Calculated properties

formula; space group; system; theory; remark; result; experiment
Ge2C3; R3m; -1% biaxial strain in the (0001) plane; rVV10; -; volume 11.5 Å³/atom; -
MnReS4; P-1, no. 2; -; PBE+D3(BJ); doubtful; mean electron effective mass 3.01 m_e; -
CsBrF6; R-3, no. 148; ε_[0001] = -2.25%, uniaxial; DFT (PBEsol); -; "energy relative to the unstrained cell 0.956 meV/atom; uniaxial stress, positive in tension -0.724 GPa"; -
Sr3ZrTi2O9; P4/mmm; -1% biaxial strain in the (110) plane; MACE-MPA-0 (machine-learned potential); -; volume 13.0 Å³/atom; -
AgAl3; Cmmm, no. 65; constrained to the CuAl3 lattice; DFT (PBE); -; "density of states within about 0.2 eV of the Fermi level 0.344 states/eV per atom; Drude plasma energy (mean over directions) 9.511 eV; resistivity times mean free path, ρλ (mean over directions) 6.925 10⁻¹⁶ Ω m²"; -
AuGaSe2; P3m1; at 1 GPa; DFT-LDA; -; density of states within about 0.2 eV of the Fermi level 0.291 states/eV per atom; -
α-TeO2; -; -; DFT (PBE); -; "lattice constant a 4.976 Å; lattice constant c 7.629 Å; density 5.612 g/cm³"; a = 4.811, c = 7.613 Å (powder X-ray diffraction), density 5.9 g/cm³ (paratellurite, single crystal, 293 K)
Sr3Nb2SnO9; P-3m1, no. 164; -; SevenNet-l3i5 (machine-learned potential); -; formation energy -2.53 eV/atom; -
TaVRe; Imma, no. 74; ε_[001] = +2%, uniaxial; DFT (PBEsol); -; "lattice constant a 4.987 Å; lattice constant b 5.112 Å; lattice constant c 7.255 Å; density 15.02 g/cm³; mean distance to the nearest neighbour 2.663 Å; shortest distance from Re to its first shell of neighbours 2.545 Å"; -
rock-salt CaTe; Fm-3m; +1% uniaxial strain along [001]; DFT (PBEsol); without LO-TO splitting; highest zone-center phonon frequency 164 cm-1; -
FeInO2Cl2; -; two-dimensional (2D) nanosheet; DFT (PBEsol); -; "mean distance to the nearest neighbour 2.181 Å; height between the outermost atoms 5.443 Å; lattice constant a 3.399 Å; lattice constant b 3.927 Å; mean distance from the In site to its 4 nearest neighbours 2.158 Å"; -
LaCu2In; Fm-3m, no. 225; -; PET-OMat-S (machine-learned potential); -; lowest optical phonon at the zone centre (negative if imaginary) 74.14 cm⁻¹; -
ZrPtSe4; P2/m, no. 10; at 6 gigapascals; optB88-vdW; -; volume 21.3 Å³/atom; -
NaLaTi2O6; P4/mmm; -1% biaxial strain in the (110) plane; r2SCAN meta-GGA; -; "energy relative to the unstrained cell 2.986 meV/atom; mean in-plane stress, positive in tension -3.935 GPa"; -
EuAu2Sn; Fm-3m, no. 225; (110) biaxial strain, ε = -2.4%; MACE-MPA-0 (machine-learned potential); -; "energy relative to the unstrained cell 7.307 meV/atom; mean in-plane stress, positive in tension -2.326 GPa"; -
Ag2PdP2O7; C2/c, no. 15; (010) biaxial strain, ε = -2%; DFT (PBE); -; "energy relative to the unstrained cell 3.147 meV/atom; mean in-plane stress, positive in tension -1.625 GPa"; -
Co2NF; P-4m2, no. 115; -; DFT (PBEsol); -; volume 10.0 Å³/atom; -
spinel ZnSc2O4; -; (001) biaxial strain, ε = +1%; rigid-ion Morse (force field); -; volume 12.0 Å³/atom; -
berlinite (AlPO4); -; ε_[11-20] = -1.5%, uniaxial; DFT (PBEsol); -; "energy relative to the unstrained cell 0.685 meV/atom; uniaxial stress, positive in tension -0.765 GPa"; -
HfWTi2O8; Cmmm, no. 65; ε_[100] = -1%, uniaxial; PET-OMat-S (machine-learned potential); -; "energy relative to the unstrained cell 1.536 meV/atom; uniaxial stress, positive in tension -4.223 GPa"; -
ZrNF; P-43m; -; DFT (PBEsol); -; energy relative to the F-43m order -123.8 meV/atom; -
YSc4InN6; Amm2, no. 38; +2.4% equibiaxial strain in (001), other strain components zero; MACE-MPA-0 (machine-learned potential); -; "energy relative to the unstrained cell 15.47 meV/atom; mean in-plane stress, positive in tension 6.794 GPa"; -
L12 Pt3Al; -; constrained to the Pt3In lattice; CHGNet 0.3.0 (machine-learned potential); -; "longitudinal speed of sound in a polycrystal 3.098 km/s; transverse speed of sound in a polycrystal 0.684 km/s; elastic Debye temperature 91.21 K"; -
CrB-type HfAl; Cmcm, no. 63; -; r2SCAN meta-GGA; -; longest distance from Hf to its first shell of neighbours 3.276 Å; -
Ruddlesden-Popper Sr2MnO4; -; -; DFT (PBEsol); not the ground state; net magnetic moment 0.43 μB/atom; -
LaBiFe2O6; R3, no. 146; -; DFT (PBE); -; "density 7.334 g/cm³; mean distance to the nearest neighbour 2.049 Å; lattice constant a 5.619 Å; lattice constant c 13.80 Å; mean distance from the La site to its 6 nearest neighbours 2.505 Å"; -
ZrSnO4; P-3m1; -1.5% biaxial strain in the (0001) plane; PBE+D3(BJ); -; calculated band gap 2.47 eV; -
Hg3SeTe2; P-3m1; -; DFT (PBEsol); -; calculated band gap 0.00 eV; -
AuTlO2; R-3m, no. 166; -; r2SCAN+rVV10; -; "density of states within about 0.2 eV of the Fermi level 0.276 states/eV per atom; mean Fermi velocity 3.324 10⁵ m/s"; -
RuCu4Al10; R-3m; -; MACE-MPA-0 (machine-learned potential); -; volume 16.4 Å³/atom; -
Ta2Mo2TiC5; I4/mmm; -; LAK; doubtful: it includes the strain energy of another functional's geometry; formation energy -0.41 eV/atom; -
Cs2SeBr6; Fm-3m, no. 225; -; PET-OMAD-S (machine-learned potential); -; formation energy -1.12 eV/atom; -